CaBiO3 (R3) by r2SCAN -> static k value 21.8
orthorhombic FeS2 by r2SCAN -> static k value 18.7; vs experimental value: FeS2 (Pa-3): static permittivity = 24.11
F5FeRb2 (Pnma, No. 62) by r2SCAN+U and HSE06 -> static k value 7.0
As4Th3 (I-43d, No. 220) by r2SCAN and r2SCAN+rVV10 -> static k value 33.3